DFT results

We ran rSCAN on CdZn2Sb2 (P-3m1) and found that its calculated energy band gap is 0.00 eV.
As measured, CuInS2 (I-42d) has a band gap of 1.53 eV (bulk). We ran r²SCAN0 on chalcopyrite copper indium sulfide and found that its calculated energy band gap is 2.08 eV.
As measured, CuScS2 (P3m1) has a band gap of 1.8 eV (optical absorption). We ran rVV10 on CuScS2 (I-42d) and found that its calculated energy band gap is 1.11 eV.
We ran MS-B86bl on IrCo2Ni2 (P4/m) (1/1 SL) and found that its calculated energy band gap is 0.00 eV.
As measured, BiSeI (Pnma) has a band gap of 1.31 eV (single crystal, optical measurement). When BiSeI (P63mc) is calculated with DD-r²SCANH, the calculated energy band gap is 2.20 eV.
As measured, PdSn (Pnma) has a band gap of 0 eV (B31, a metal, no gap). We ran PBEsol on MnP-type PdSn and found that its calculated energy band gap is 0.00 eV.
We ran mBJ on Mg3ZnS4 (P-43m) and found that its calculated energy band gap is 4.52 eV.
We ran HSE06 on Sc2SeSF2 (Pmm2) (3/3 SL) and found that its calculated energy band gap is 1.30 eV.
When MgHgS2 (I-42d) is calculated with evGW0@r²SCAN, the calculated energy band gap is 2.66 eV.
We ran PBEsol on Zr2Mn2GaGeC2 (P-6m2) (1 + 1 superlattice) and found that its calculated energy band gap is 0.00 eV.
We ran AM05 on TaTiIr2Rh2Zn2 (P-4m2) (1/1 SL) and found that its calculated energy band gap is 0.00 eV.
When CoPdSi2 (P2_1/m) (1/1 SL) is calculated with HSE12, the calculated energy band gap is 0.00 eV.